When Sm3CBi (Pm-3m, cubic) (U: 5, valence: 3) is calculated with r2SCAN+U, with Sm³⁺ and U = 5 eV, the position of the highest filled 4f level by r2SCAN+U is -5.3 eV and the position of the lowest empty 4f level by r2SCAN+U is 0.3 eV.
In the lab, Eu2SiO4 (Pnma) shows a volume of 14.10 Å³/atom (diffraction). When Eu2SiO4 (europium orthosilicate) (P21/m, monoclinic) is calculated with r2SCAN, the volume is 14.6 Å³ per atom.
Experimentally, ZrSnSe3 (orthorhombic needle-like phase, Pnma) has a band gap of 1.0 eV (single crystal, 300 K, spectroscopic ellipsometry) and a band gap of 1.07 eV (powder, diffuse reflectance). We ran HSE06 on ZrSnSe3 (P3m1, trigonal) and found that its computed least direct gap is 0.86 eV and its computed band gap with spin-orbit coupling is 0.10 eV.
Experimentally, PbO2 (P42/mnm) has a volume of 13.87 Å³/atom (diffraction). We ran PBE on PbO2 (lead(IV) oxide) (Fm-3m, cubic) and found that its volume is 13.2 Å³ per atom.